Formula & Space group & System & Functional & Remark & Volume [Å³/atom] & experiment \\
\hline
L12 Pt3Sn & Pm-3m & -2.25% biaxial strain in the (110) plane & PW91 & - & 16.6 & unstrained Pt3Sn (Pm-3m): volume = 16.00 Å³/atom (diffraction) \\
ordered GaAs0.4Sb0.6 & R3m & biaxially strained by -1% in the (0001) plane & DFT-PBEsol & - & 25.8 & - \\
Ge7Si5 & Cm & - & Tersoff (force field) & - & 21.5 & - \\
ordered Cd0.25Zn0.75Te & Cm & biaxially strained by -0.75% in the (001) plane & PET-OMat-S (machine-learned potential) & - & 30.9 & - \\
ordered CdSe0.5Te0.5 & P3m1 & pressure: 8 GPa & PET-OMAD-S (machine-learned potential) & - & 27.3 & - \\
N3NbTaV & P-6 & biaxially strained by -4.5% in the (0001) plane & DFT-PBE & - & 10.1 & - \\
cubic perovskite barium bismuthate & - & optimized from Pm-3m input geometry & DFT-PBE & - & 17.7 & BaBiO3 (C2/m): volume = 16.35 Å³/atom (diffraction) \\
Ca2F8GeSn & P4mm & pressure: 1 GPa & rVV10 & - & 13.9 & - \\
HfSSe & C2/m & - & PBE+D3(BJ) & doubtful & 23.0 & - \\
ordered Sc0.5In0.5N & P-6m2 & ε_[0001] = +1.2%, uniaxial & DFT-PBEsol & - & 14.0 & - \\
EuGe2Ni2 & I4/mmm & - & SevenNet-0 (machine-learned potential) & - & 17.2 & - \\
Ag (silver) & - & - & EAM (force field) & - & 17.1 & volume = 16.87 Å³/atom (diffraction) \\
BiLiO6Pb2 & R3 & biaxially strained by -1% in the (0001) plane & DFT-PBEsol & - & 13.8 & - \\
rock-salt HfN & Fm-3m & - & DFT-PBEsol & - & 11.4 & volume = 11.53 Å³/atom (diffraction) \\
C3NSc4 & Pm-3m & - & DFT (LDA) & - & 11.8 & - \\
BaBiFeO6Sr & F-43m & biaxially strained by +3.6% in the (001) plane & MACE-MPA-0 (machine-learned potential) & not the ground state & 15.0 & - \\